Benchmark for Cs2Pt3S4 (Fmmm)

Volume: calculated: PET-MAD-S 1.6 (machine-learned potential) 27.56 Å³/atom; optB88-vdW 27.1 Å³/atom; r²SCAN 27.41 Å³/atom; PBE 28.69 Å³/atom; PET-OMat-S (machine-learned potential) 28.51 Å³/atom; HSEsol 26.49 Å³/atom; PBEsol 26.41 Å³/atom; r²SCAN+rVV10 26.2 Å³/atom; SevenNet-0+D3(BJ) (machine-learned potential) 26.17 Å³/atom; TM 26.02 Å³/atom; HSE06 27.96 Å³/atom | expt.: 26.22 Å³/atom (diffraction)